Computed values

Task: estimate the HISS result for BiHfZn (P4/nmm).
Answer: N(E) within ~0.4 eV of E<sub>F</sub> 0.331 states/eV per atom

Q: What does DFT (r2SCAN) give for Ag<sub>2</sub>C (Fm-3m)?
A: The N(E) within ~0.4 eV of E<sub>F</sub> is 0.520 states/eV per atom.

Task: estimate the hybrid DFT (HSE06) result for Sn<sub>3</sub>PdSr (Fmm2).
Answer: N(E) within ~0.4 eV of E<sub>F</sub> 0.280 states/eV per atom

Q: What does DFT (r2SCAN) give for Nb3SeTe8 (C2/m) (+2.25% shear strain between [100] and [010])?
A: The N(E) within ~0.4 eV of E<sub>F</sub> is 0.636 states/eV per atom.

Q: What does DFT (r2SCAN) give for Ta4Pd3Pt3 (Cmmm)?
A: The N(E) within ~0.4 eV of E<sub>F</sub> is 0.638 states/eV per atom, the highest zone-center phonon frequency of the computed cell is 197.9 1/cm and the formation energy referenced to the I4/mmm phases of Ta<sub>2</sub>Pd<sub>3</sub> and Ta<sub>2</sub>Pt<sub>3</sub> is -10.69 meV atom⁻¹.

In the lab, Fe3LaSr2O9 (P-3c1) shows an ordered moment of 3.28 μB (for Fe, 5 K, neutron powder diffraction).
Q: What does hybrid DFT (HSE06) give for Fe<sub>3</sub>LaSr<sub>2</sub>O<sub>9</sub> (P-3m1)?
A: The N(E) within ~0.4 eV of E<sub>F</sub> is 0.082 states/eV per atom, the spin polarization near E<sub>F</sub> is 99.99 % and the maximum local spin moment is 3.840 Bohr magnetons.

Task: estimate the r²SCAN-L result for Ba2HfTiRh2P4 (C222).
Answer: N(E) within ~0.4 eV of E<sub>F</sub> 0.440 states/eV per atom and formation energy referenced to the I-4m2 phases of BaTiRhP<sub>2</sub> and BaHfRhP<sub>2</sub> 6.157 meV atom⁻¹

Q: What does DFT (LDA) give for ordered CaCuSb<sub>0.5</sub>As<sub>0.5</sub> (Imma)?
A: The N(E) within ~0.4 eV of E<sub>F</sub> is 0.152 states/eV per atom and the formation energy referenced to the P4/nmm phases of CaCuAs and CaCuSb is 12.31 meV atom⁻¹.

Task: estimate the DFT-PBEsol result for WAl (Pm-3m).
Answer: N(E) within ~0.4 eV of E<sub>F</sub> 1.093 states/eV per atom, Drude ħω_p (rms average over x, y and z) 7.665 eV, mean ρ<sub>0</sub> × λ over crystal directions 5.073 10⁻¹⁶ Ω m² and E − E(P4/nmm) 441.6 meV atom⁻¹

Q: What does N12-SX give for Mn (Fm-3m)?
A: The N(E) within ~0.4 eV of E<sub>F</sub> is 0.595 states/eV per atom.

Task: estimate the DFT (r2SCAN) result for GaAl<sub>2</sub>Co<sub>9</sub> (Immm).
Answer: N(E) within ~0.4 eV of E<sub>F</sub> 0.749 states/eV per atom, spin polarization near E<sub>F</sub> -60.36 %, Hill shear modulus 91.70 GPa, Young's modulus (Voigt–Reuss–Hill average) 236.1 GPa, highest zone-center phonon frequency of the computed cell 365.4 1/cm and maximum local spin moment 2.162 Bohr magnetons

Task: estimate the DFT-PBEsol result for ordered Ba<sub>0.25</sub>Sr<sub>0.75</sub>GaIn (Pm).
Answer: N(E) within ~0.4 eV of E<sub>F</sub> 0.358 states/eV per atom

Task: estimate the r²SCAN+SOC result for SrRuP (P4/nmm).
Answer: N(E) within ~0.4 eV of E<sub>F</sub> 0.510 states/eV per atom

Q: What does SCAN give for Y2CoNiIn4 (Amm2)?
A: The N(E) within ~0.4 eV of E<sub>F</sub> is 0.630 states/eV per atom.

Task: estimate the DFT-PBEsol result for Ca2IrRhAg (Cm).
Answer: N(E) within ~0.4 eV of E<sub>F</sub> 0.657 states/eV per atom, highest zone-center phonon frequency of the computed cell 239.3 1/cm and formation energy referenced to the Immm phases of Ca<sub>2</sub>Rh<sub>2</sub>Ag and Ca<sub>2</sub>Ir<sub>2</sub>Ag 12.82 meV atom⁻¹

Task: estimate the BEEF-vdW result for Cu<sub>8</sub>PtNi (P4/m).
Answer: N(E) within ~0.4 eV of E<sub>F</sub> 0.472 states/eV per atom and formation energy referenced to the I4/m phases of PtCu<sub>4</sub> and NiCu<sub>4</sub> 3.466 meV atom⁻¹

Q: What does vdW-DF-cx give for Sc2PdZn (P4/mmm)?
A: The N(E) within ~0.4 eV of E<sub>F</sub> is 0.734 states/eV per atom.

Q: What does hybrid DFT (HSE06) give for Y2ScRh3Ni3In3 (Imm2) (+1% biaxial strain in the (010) plane)?
A: The N(E) within ~0.4 eV of E<sub>F</sub> is 0.470 states/eV per atom, the strain energy per atom is 2.517 meV atom⁻¹ and the average in-plane stress (tensile positive) is 2.190 GPa.

Task: estimate the DFT (r2SCAN) result for D022 Al<sub>3</sub>Nb.
Answer: N(E) within ~0.4 eV of E<sub>F</sub> 0.160 states/eV per atom

Q: What does AM05 give for InNi<sub>3</sub> (Pm-3m)?
A: The N(E) within ~0.4 eV of E<sub>F</sub> is 1.191 states/eV per atom, the spin polarization near E<sub>F</sub> is -28.91 % and the maximum local spin moment is 0.248 Bohr magnetons.

Q: What does hybrid DFT (HSE06) give for Zn<sub>3</sub>V (Fmmm)?
A: The N(E) within ~0.4 eV of E<sub>F</sub> is 0.227 states/eV per atom, the spin polarization near E<sub>F</sub> is 8.35 %, the highest zone-center phonon frequency of the computed cell is 237.8 1/cm and the maximum local spin moment is 2.480 Bohr magnetons.

Q: What does r²SCAN+rVV10 give for Sn<sub>2</sub>CuNi (P-3m1)?
A: The N(E) within ~0.4 eV of E<sub>F</sub> is 0.404 states/eV per atom.

Task: estimate the DFT-PBEsol result for Ru<sub>6</sub>WNbSi<sub>4</sub> (I4/mmm) (pressurized to 2 GPa).
Answer: N(E) within ~0.4 eV of E<sub>F</sub> 0.497 states/eV per atom

Q: What does r²SCAN+rVV10 give for VCsTe<sub>2</sub> (C2/c)?
A: The N(E) within ~0.4 eV of E<sub>F</sub> is 0.439 states/eV per atom, the spin polarization near E<sub>F</sub> is 99.06 % and the maximum local spin moment is 2.096 Bohr magnetons.

Task: estimate the vdW-DF3-opt1 result for CuY<sub>2</sub>Mg (Cmmm).
Answer: N(E) within ~0.4 eV of E<sub>F</sub> 0.952 states/eV per atom

Task: estimate the AM05 result for NbTa<sub>2</sub>CN<sub>2</sub> (Ama2).
Answer: N(E) within ~0.4 eV of E<sub>F</sub> 0.241 states/eV per atom

Task: estimate the MS2 result for CuNi2Sn (P4/mmm).
Answer: N(E) within ~0.4 eV of E<sub>F</sub> 0.492 states/eV per atom

Q: What does DFT (LDA) give for 1T-PdS<sub>2</sub> (P-3m1)?
A: The N(E) within ~0.4 eV of E<sub>F</sub> is 0.343 states/eV per atom.

Q: What does HSE12 give for Zn<sub>2</sub>Pt<sub>2</sub>La (Fmmm)?
A: The N(E) within ~0.4 eV of E<sub>F</sub> is 0.367 states/eV per atom.

Q: What does AM05 give for ordered Sr<sub>0.5</sub>Ca<sub>0.5</sub>Sb<sub>2</sub> (P-1)?
A: The N(E) within ~0.4 eV of E<sub>F</sub> is 0.322 states/eV per atom.

Task: estimate the hybrid DFT (HSE06) result for Ga<sub>4</sub>InAs<sub>2</sub>N<sub>2</sub>Sb (Cm).
Answer: N(E) within ~0.4 eV of E<sub>F</sub> 0.067 states/eV per atom

Q: What does DFT-PBEsol give for FeRu2Co3Ga6 (C2/m) (remark: doubtful: two programs disagree under PBEsol)?
A: The N(E) within ~0.4 eV of E<sub>F</sub> is 0.820 states/eV per atom.